First-principles data

At the r2SCAN level, tetragonal ZnHfGe₂ [P4/nmm, no. 129] shows an E_form of -0.35 eV per atom. At the r2SCAN level, tetragonal SnNi₂Pu₂ [P4/mbm, no. 127] shows a volumetric mass density of 12.13 g/cm3, a decomposition energy ΔE_d (compound minus competing phases) of 33 meV/atom, a cohesive energy E_c of 4.21 eV per atom and a DOS(E_F) of 1.31 per eV per atom. At the r2SCAN level, the orthorhombic GaNb₃Si (110) surface [Cmmm, no. 65] shows a work function Φ of 4.00 eV. According to r²SCAN+rVV10, grumiplucite (HgBi₂S₄) has a volumetric mass density of 6.99 g/cm3, a decomposition energy ΔE_d (compound minus competing phases) of -12 meV/atom and a cohesive energy E_c of 2.97 eV per atom. Measurements on it find a density of 7.02 g/cm³ (grumiplucite, calculated from X-ray cell). At the r2SCAN level, the orthorhombic IrFeMg (121) surface [Imma, no. 74] shows a work function Φ of 4.19 eV. At the RPBE level, the monoclinic Ir₅Fe (001) surface [C2/m, no. 12] (slab: large) shows an adsorption energy of CO calculated with the RPBE functional of -1.952 eV. At the r2SCAN level, the rhombohedral NpBi₆O₁₂ (101̄0) surface [R3̄, no. 148] shows a γ_surf of 0.31 J/m². According to r2SCAN, orthorhombic Lu₂Ba₃O₆ [Cmce, no. 64] has a computed smallest direct band-gap energy E_g,dir of 2.76 eV. At the r²SCAN+rVV10 level, the hexagonal ZnKP (112̄2) surface [P6₃/mmc, no. 194] shows a γ_surf of 0.69 J/m². According to r²SCANh, monoclinic In₂CdCu₂Se₅ [Cm, no. 8] has an average volume per atom of 25.3 Å^3/atom. According to the study of a defect (r²SCAN+rVV10, along one configuration coordinate), Si at the vanadium position in monoclinic V₂O₅ [C2/m, no. 12] has a Huang–Rhys parameter S of the defect center of 21.5 and an acceptor emission bandwidth at RT of 0.596 eV. According to r²SCAN+U, β-CrSr₂O₄ [Pna2₁, no. 33] has a volumetric mass density of 4.70 g/cm3 and a decomposition energy ΔE_d (compound minus competing phases) of -13 meV/atom. According to r2SCAN, the orthorhombic CrO₂ (101) surface [Pnma, no. 62] has a γ_surf of 0.78 J/m². At the r2SCAN level, monoclinic GaCdCuS₃ [Cm, no. 8] shows a magnetic moment per atom of 0.00 μB per atom. At the vdW-DF3-opt2 level, ScInO [R-3m] shows a magnetic moment per atom of 0.00 μB per atom. According to a hydrogen-like model (on r²SCAN's band mass), Sb on a lattice site in 4H-Ge [P6₃/mmc, no. 194] (remark: a hydrogen-like estimate) has a depth of the defect donor level from the conduction band edge (HSE06 hybrid functional) of 0.01 eV and an ionisation energy of the defect's deepest level with respect to the nearer band edge (HSE06) of 0.01 eV. According to HSE06, monoclinic BiHoSr₂O₆ [P2₁/c, no. 14] (remark: 4f levels left out) has a computed E_g of 3.77 eV. According to r2SCAN, ScRh36Sn23 [R3] has a magnetic moment per atom of 0.00 μB per atom. At the r2SCAN level, the triclinic TiMn₁₆Si₁₅O₄₈ (1̄11) surface [P1, no. 1] shows a γ_surf of 0.83 J/m². According to r2SCAN, tetragonal Sc₅GeTe₄ [I4/m, no. 87] has a volumetric mass density of 5.42 g/cm3, a decomposition energy ΔE_d (compound minus competing phases) of 26 meV/atom, a cohesive energy E_c of 4.58 eV per atom and a DOS(E_F) of 0.64 per eV per atom. At the RPBE level, the B2 InLa (110) surface (remark: on (110), next to La) shows a RPBE energy barrier for dissociative chemisorption of H₂(g) of 0.034 eV and an E_TS for H₂ dissociation in RPBE of 0.03 eV. According to r²SCAN+rVV10, monoclinic GdBaCl₅ [C2/c, no. 15] has a volumetric mass density of 4.37 g/cm3, a decomposition energy ΔE_d (compound minus competing phases) of -6 meV/atom and a cohesive energy E_c of 4.72 eV per atom. According to r2SCAN, tetragonal Cu₄LaAsP₂ [P4/nmm, no. 129] has an average volume per atom of 15.9 Å^3/atom. At the r²SCAN+rVV10 level, monoclinic WSb₂O₆ [C2/m, no. 12] shows an E_form of -1.76 eV per atom. According to r2SCAN, monoclinic IrNi₃Sb₈ [P2/m, no. 10] has a G-modulus of 51 GPa and a Young's modulus of 131 GPa. According to r2SCAN, a neutral missing Hf atom in orthorhombic TiHfO₄ [P2₁2₁2, no. 18] (Hf-rich) has a formation energy E_f of 15.66 eV. According to r2SCAN, cubic InAgLi₂ [F4̄3m, no. 216] has an average volume per atom of 17.5 Å^3/atom. Experiment gives it a volume of 17.74 Å³/atom (diffraction). According to r2SCAN, cubic Co₄TaZr [F4̄3m, no. 216] has an E_form of -0.12 eV per atom. According to the study of a defect (r²SCAN+rVV10, against HSE06's band edges), interstitial Cd in MgHgTe2 [R3m] has a mid-gap defect formation energy in the most favourable chemical-potential limit of 0.86 eV and an energy to form the interstitial from its elemental reservoir at a mid-gap Fermi level of 0.14 eV. According to r2SCAN, monoclinic PdNiGe₂ [P2₁/m, no. 11] has a r²SCAN adsorption energy of H of -0.20 eV. At the r²SCAN+U level, tetragonal MoLa₂O₆ [I4₁/acd, no. 142] shows a G-modulus of 48 GPa and a Young's modulus of 125 GPa. According to r2SCAN, triclinic MoTa₇Ga₈F₄₈ [P1, no. 1] has a computed E_g of 0.72 eV.